Calculated properties

With rev-vdW-DF2, we obtain for SrCdBiH (P4/nmm) a threshold energy for strong absorption (10 per micrometer) of 1.479 eV, an optical reflectance for 589 nm light of 49.35 %, a k at 589 nm of 2.029, a refractive index n (λ = 193 nm) of 0.750 and a k at 193 nm of 1.657.
Calculations on PtAuAg2 (No. 166) (periodic 1/1 multilayer) with GGA-PBEsol yield a calculated VBM–CBM gap of 0.00 eV.
Calculations on ordered PbSe0.5S0.5 (No. 123) (periodic 1/1 multilayer) with TASK yield a calculated VBM–CBM gap of 1.12 eV. Experimentally, PbSe0.5S0.5 (alloy, Fm-3m) has a band gap of 0.33 eV (300 K).
With r²SCAN+D3(BJ), we obtain for a two-dimensional (2D) nanosheet of Po3Bi2 (two stacked monolayers, same orientation, polonium above deeper-lying polonium) a calculated VBM–CBM gap of 0.34 eV.
Calculations on WIr2Ga (P4/mmm) with PET-OMat-S (machine-learned potential) yield a formation enthalpy of -0.37 eV/atom.
With HSE, we obtain for InGa3PNAs2 (No. 6) (periodic 2/2 multilayer) (remark: doubtful: it includes the strain energy of another functional's geometry) a formation enthalpy of -0.24 eV/atom.
Calculations on Co4CuAg (No. 123) (periodic 1/1 multilayer) with OFR2 (remark: doubtful: it includes the strain energy of another functional's geometry) yield a formation enthalpy of 0.21 eV/atom.
With GGA-PBEsol, we obtain for Cr2CN (No. 187) (periodic 1/1 multilayer) (remark: doubtful: two programs disagree under PBEsol) a k at 589 nm of 4.551.
Calculations on AuIn4Sb (No. 166) with HSE yield a calculated VBM–CBM gap of 0.00 eV.
Calculations on cubic Laves phase TiCo2 with r²SCAN yield a formation enthalpy of -0.15 eV/atom.
With GGA-PBEsol, we obtain for RuPtCuAl3 (No. 65) (periodic 1/1 multilayer) a volume per atom of 13.4 A^3/atom.
Calculations on Pd3Pt3Cu4 (No. 13) (periodic 2/2 multilayer) with r²SCAN+D3(BJ)-ATM yield a volume per atom of 13.7 A^3/atom.
Calculations on ordered Ba0.5Sr0.5Mg2CuIn (No. 99) (periodic 1/1 multilayer) with MACE-MPA-0 (machine-learned potential) yield a Hill-averaged shear modulus G_H of 14.09 GPa, a VRH Young's modulus of 37.02 GPa, a VRH Poisson's ratio of 0.314, an isotropic aggregate V_P of 3.491 km s⁻¹, an aggregate shear-wave velocity V_S of 1.820 km s⁻¹ and an elastic Debye temperature θ_D of 203.3 K.
With GGA-PBEsol, we obtain for Co6AlGa (P4/mmm) (1 + 1 superlattice) a volume per atom of 11.1 A^3/atom.
Calculations on Cr2B3 (Cmcm) with GGA-PBEsol yield a volume per atom of 7.7 A^3/atom. Measurements on it find a volume of 8.10 Å³/atom (diffraction).
With r²SCAN+D3(BJ), we obtain for CsKCAs2 (C2/m) (4 + 4 superlattice) (remark: doubtful) a hole eff. mass (directional harmonic avg.) of 1.148 mₑ.